TiTa₂Co₉ intermetallic (#123), at p = 10 GPa
functional: LAK
volume per atom: 11.6 Å^3/atom

SiO₂ (#63)
functional: Tersoff (force field)
volume per atom: 18.8 Å^3/atom
experiment: SiO2 (P3121): volume = 12.58 Å³/atom (diffraction)

Zr2Sn3Se10 (C2/m)
functional: PBE+D3(BJ)
volume per atom: 25.2 Å^3/atom

RbNaHI (#99)
functional: SevenNet-l3i5+D3(BJ) (machine-learned potential)
volume per atom: 33.2 Å^3/atom

WSeTe (#164)
functional: rev-vdW-DF2
volume per atom: 23.0 Å^3/atom

Ni₂B (nickel boride) (#140), ε_biax = -2% in the (100) plane
functional: PBE
volume per atom: 8.6 Å^3/atom
experiment: unstrained Ni2B (I4/mcm): volume = 8.82 Å³/atom (diffraction)

Zr₆TiGeO₁₆ (#5), ε_biax = -3.6% in the (001) plane
functional: PBE
volume per atom: 11.1 Å^3/atom

HfNb₂MoN₄ (hafnium niobium molybdenum nitride) (#8), +1.5% [001] uniaxial strain
functional: PET-MAD-S 1.6 (machine-learned potential)
volume per atom: 10.8 Å^3/atom

Li₂LaSn intermetallic (#225)
functional: r²SCAN
volume per atom: 21.8 Å^3/atom

B1 LaAs, at p = 1 GPa
functional: PBEsol
volume per atom: 28.2 Å^3/atom
experiment: LaAs (Fm-3m) at ambient pressure: volume = 29.09 Å³/atom (diffraction)

Ba₂LaTaO₆ (barium lanthanum tantalum oxide) (#148)
functional: LDA
volume per atom: 15.6 Å^3/atom

wurtzite MgO (P63mc), at 6 GPa
functional: PBEsol
volume per atom: 10.6 Å^3/atom
experiment: MgO (Fm-3m) at ambient pressure: volume = 9.35 Å³/atom (300 K, diffraction)

ordered Zn₀.₅Hg₀.₅Te (#160), ε_biax = -2% in the (0001) plane
functional: PET-OMAD-S (machine-learned potential)
volume per atom: 30.5 Å^3/atom

RbAu intermetallic (#221), ε_biax = +1.5% in the (001) plane
functional: RPBE
volume per atom: 43.6 Å^3/atom
experiment: unstrained RbAu (Pm-3m): volume = 34.64 Å³/atom (diffraction)

fluorite-type CoSi₂ (#225), ε_biax = +1% in the (001) plane
functional: GFN1-xTB (tight binding)
volume per atom: 13.8 Å^3/atom
experiment: unstrained CoSi2 (Fm-3m): volume = 12.87 Å³/atom (diffraction)

B2 IrAl (Pm-3m), at 4 GPa
functional: vdW-DF-C09
volume per atom: 13.3 Å^3/atom

2H-CuAlO2 (P63/mmc), -1.2% biaxial strain in the (0001) plane
functional: PBEsol+D3(BJ)
volume per atom: 9.5 Å^3/atom
experiment: unstrained CuAlO2 (P63/mmc): volume = 9.99 Å³/atom (diffraction)

Cu₂ZnSnS₄ (copper zinc tin sulfide) (#121)
functional: PET-OMAD-S (machine-learned potential)
volume per atom: 19.4 Å^3/atom
experiment: Cu2ZnSnS4 (I-4): volume = 20.02 Å³/atom (293 K, diffraction)

antifluorite Mg2Ge (Fm-3m)
functional: optB88-vdW
volume per atom: 22.1 Å^3/atom

Cs₂CdSe₂O₆ (#166)
functional: PET-OMat-S (machine-learned potential)
volume per atom: 19.7 Å^3/atom
experiment: volume = 18.52 Å³/atom (298 K, diffraction)

HfZrCN (P21/m)
functional: PBEsol
volume per atom: 12.1 Å^3/atom

In₂AlP₂As (#8), +2% [010] uniaxial strain
functional: PET-MAD-S 1.6+D3(BJ) (machine-learned potential)
volume per atom: 24.5 Å^3/atom

InGa₂BN₄ (#156)
functional: r²SCAN
volume per atom: 11.0 Å^3/atom

PF₅ (#194)
functional: rev-vdW-DF2
volume per atom: 13.7 Å^3/atom

Ta₆CN₂ (#149), ε_biax = -1.6% in the (101̄0) plane
functional: PET-OMAD-S (machine-learned potential)
volume per atom: 13.0 Å^3/atom

CuNi₃O₄ (copper nickel oxide) (#69)
functional: rev-vdW-DF2
volume per atom: 9.2 Å^3/atom

CaSn2ZnO4 (P4mm), at 2 GPa
functional: r2SCAN+rVV10
volume per atom: 14.3 Å^3/atom

ordered Mg₀.₅Hg₀.₅I₂ (#115), ε_biax = -0.75% in the (001) plane
functional: CHGNet 0.3.0+D3(BJ) (machine-learned potential)
volume per atom: 39.0 Å^3/atom

Co₂S₂O₉ (#43)
functional: PBE+U
volume per atom: 12.6 Å^3/atom

MgCd₂Mn₃Te₆ (magnesium cadmium manganese telluride) (#123), at p = 1 GPa
functional: PBEsol
volume per atom: 24.3 Å^3/atom

B20 RuSi, at p = 4.5 GPa
functional: MACE-MPA-0 (machine-learned potential)
volume per atom: 12.9 Å^3/atom

CaSnSe₂ (calcium tin selenide) (#166)
functional: SevenNet-l3i5 (machine-learned potential)
volume per atom: 28.0 Å^3/atom